{"compound": "SiGe5N8", "space_group": "R-3m", "method": "GGA-PBE", "mh* (harmonic average over directions) [m₀]": 0.781, "highest Gamma-point phonon wavenumber of the calculated cell [cm⁻¹]": 822.0, "ΔH_mix relative to Si3N4 (Fd-3m) and Ge3N4 (Fd-3m) [meV per atom]": 2.157}
{"compound": "BaSr2Sn3O9", "space_group": "P-3m1", "method": "r²SCAN", "remark": "doubtful", "mh* (harmonic average over directions) [m₀]": 1.030}
{"compound": "Zn4SnSiGe2N8", "space_group": "P1", "method": "SCAN", "mh* (harmonic average over directions) [m₀]": 0.571}
{"compound": "SnPbZrTiO6", "space_group": "R3m", "method": "revPBE+U", "mh* (harmonic average over directions) [m₀]": 0.892, "VRH shear modulus G [GPa]": 27.53, "polycrystalline Young's modulus (Hill) [GPa]": 75.59, "elastic stiffness constant C11 [GPa]": 202.1, "elastic stiffness constant C12 [GPa]": 87.43, "elastic stiffness constant C13 [GPa]": 44.37}
{"compound": "BiSbSe2Te", "space_group": "R3m", "method": "GLLB-SC", "mh* (harmonic average over directions) [m₀]": 0.151}
{"compound": "Mo3S4SeTe", "space_group": "Cm", "method": "GGA-PBEsol", "mh* (harmonic average over directions) [m₀]": 0.924}
{"compound": "Ga6P5As", "space_group": "C2", "method": "GGA-PBEsol", "mh* (harmonic average over directions) [m₀]": 0.173}
{"compound": "YAlIn2N4", "space_group": "Cmmm", "method": "GGA-PBE", "remark": "doubtful", "mh* (harmonic average over directions) [m₀]": 0.465}
{"compound": "Bi2Sb2S3Te3", "space_group": "C2/m", "system": "two-dimensional crystal, 2L", "method": "revTPSS", "mh* (harmonic average over directions) [m₀]": 0.568}
{"compound": "rhombohedral moly disulfide", "measured": "MoS2 (2H, P63/mmc): hole mass 0.8 m_e (in the basal plane, 20 K, ARPES)", "method": "non-SCC DFTB+LJ (tight binding)", "mh* (harmonic average over directions) [m₀]": 0.651}
{"compound": "In4TeSeS2", "space_group": "Cm", "method": "r2SCAN+rVV10", "mh* (harmonic average over directions) [m₀]": 0.259}
{"compound": "Ge4SnSiN8", "space_group": "R3m", "method": "r²SCAN", "mh* (harmonic average over directions) [m₀]": 0.731}
{"compound": "SnGeSi6O16", "space_group": "C2/m", "method": "GGA-PBEsol", "mh* (harmonic average over directions) [m₀]": 1.289, "ΔH_mix relative to SnSi3O8 (C2/m) and GeSi3O8 (C2/m) [meV per atom]": 10.45}
{"compound": "indium(II) telluride", "space_group": "R3m", "system": "two-dimensional crystal, 3L", "method": "DFT-LDA", "mh* (harmonic average over directions) [m₀]": 0.856}
{"compound": "2H-WSSe", "space_group": "P63mc", "system": "two-dimensional crystal, 2L", "method": "r2SCAN+D3(BJ)", "mh* (harmonic average over directions) [m₀]": 1.151}
{"compound": "SbAsS3", "space_group": "Pmn21", "method": "PBE+D3(BJ)", "mh* (harmonic average over directions) [m₀]": 1.007}